DFT results

compound  symmetry  case  experiment  functional  remark  result
Nb2Au4Cd3  P-3m1  on the lattice of Zr2Au4Cd3  -  r²SCAN  -  bulk modulus 96 GPa
Y2Mn2CSi2  C2/m  no spin  -  PBEsol  -  D(E) averaged from about 0.2 eV below to about 0.2 eV above E_F 0.763 states/eV per atom; energy referenced to the solution from a ferromagnetic initial guess 2.92 meV per Mn atom
TiV2W  Immm  -3% biaxial strain in the (100) plane  -  HSE06  -  D(E) averaged from about 0.2 eV below to about 0.2 eV above E_F 0.998 states/eV per atom; mean magnitude of the group velocity on the Fermi surface 3.743 10⁵ m/s; E_strained − E_unstrained 26.05 meV atom⁻¹; mean in-plane stress σ_∥ (positive = tensile) -9.566 GPa
Sc5AlGaN7  R3m  -  -  PBEsol  -  average volume per atom 10.5 A^3/atom
Mn5Tl2Al  I4/mmm  -  -  MACE-MPA-0 (machine-learned potential)  not the ground state; doubtful: it relaxed to a cell whose proportions differ from the given one's by over 8%  average volume per atom 15.7 A^3/atom
blue gold (AuIn2)  -  -  -  r²SCAN+SOC  -  D(E) averaged from about 0.2 eV below to about 0.2 eV above E_F 0.327 states/eV per atom; mean magnitude of the group velocity on the Fermi surface 11.52 10⁵ m/s
KMnOSe  P4/nmm  -  -  r²SCAN  not the ground state  average volume per atom 21.9 A^3/atom
SrPbGe2O6  Fm-3m  +1.5% uniaxial strain along [111]  -  SevenNet-0 (machine-learned potential)  -  average volume per atom 11.8 A^3/atom
Rb2AsSiH  P2_1/m  -  -  LDA  -  enthalpy of formation -0.40 eV atom⁻¹
FeGa5  I4/mcm  -  -  r²SCAN  -  total magnetic moment per atom 0.27 μB/atom
S  C2/c  -  S (Fddd): band gap = 2.5 eV  PBEsol0  -  calculated band gap 3.84 eV
SrPtSi3  I4mm  -  -  LAK  -  D(E) averaged from about 0.2 eV below to about 0.2 eV above E_F 0.283 states/eV per atom
ordered TlGaSe1.75Te0.25  P3m1  -  -  LDA  doubtful: it includes the strain energy of another functional's geometry  enthalpy of formation -0.29 eV atom⁻¹
FePt2Ni  P4/mmm  -  -  HSE06  -  total magnetic moment per atom 1.41 μB/atom
Pt (platinum)  R-3m  -  Pt (Fm-3m): volume = 15.09 Å³/atom (diffraction)  r²SCAN  -  average volume per atom 15.4 A^3/atom
Tl2PbZn2S4  C2/m  -  -  r²SCAN  -  average volume per atom 25.2 A^3/atom
Mg2Cd2ZnTe5  R3m  -  -  r²SCAN  -  lattice parameter a 4.214 Å; unit-cell edge length c 51.82 Å; ρ 6.107 g/cm^3; avg. NN distance r_NN 2.963 Å
CoNi3  P4/nmm  -  CoNi3 (alloy, Fm-3m): saturation moment per atom = 0.9625 μB (magnetic induction)  HSE06  doubtful: the cell isn't fully relaxed  total magnetic moment per atom 1.10 μB/atom
Ba2CdPBi  Cmc2_1  -  -  PBEsol  -  average volume per atom 33.3 A^3/atom
NaAg2GeSi  I4mm  -  -  PET-OMat-S (machine-learned potential)  -  enthalpy of formation 0.02 eV atom⁻¹
Ti2CrCN2  Fmm2  at 8 GPa  -  BLYP  -  total magnetic moment per atom 0.00 μB/atom
LaIrGa2  Cmcm  -  -  r²SCAN  -  enthalpy of formation -0.83 eV atom⁻¹
MgPd3Cu2  P-3m1  +4.5% biaxial strain in the (10-10) plane  -  PBEsol  -  E_strained − E_unstrained 35.41 meV atom⁻¹; mean in-plane stress σ_∥ (positive = tensile) 8.627 GPa
C7H6N4S  P-1  -  -  HSE06+D3(BJ)  -  calculated minimum direct band gap 2.921 eV
Zr4N3  R3m  -1.6% biaxial strain in the (0001) plane  -  MACE-MPA-0 (machine-learned potential)  -  average volume per atom 13.8 A^3/atom
Fe2PtAu3Ir2  Pmmm  -  -  PBEsol  -  enthalpy of formation 0.20 eV atom⁻¹
ordered Zr0.5Ti0.5PdSi  P-4m2  P-4m2 order with 67% unlike pairs  -  r²SCAN  -  lattice parameter a 4.089 Å; unit-cell edge length c 6.548 Å; ρ 6.189 g/cm^3; avg. NN distance r_NN 2.601 Å
SnHg2Zn2Se5  R3m  -  -  PBEsol  -  average volume per atom 27.3 A^3/atom
HfIrSn  Pnma  -  -  r²SCAN  -  D(E) averaged from about 0.4 eV below to about 0.4 eV above E_F 0.440 states/eV per atom; total-energy difference E − E_P-62m 185.9 meV atom⁻¹
VW3S3Se5  P3m1  -  -  r²SCAN+D3(BJ)  -  enthalpy of formation -0.79 eV atom⁻¹
Bi2SO6  Cmce  -  -  PBEsol  -  enthalpy of formation -1.03 eV atom⁻¹
Al2TiO5 (dialuminium titanium pentaoxide)  Pnnm  +3% biaxial strain in the (010) plane  -  r²SCAN  doubtful  hole eff. mass (directional harmonic avg.) 3.347 m0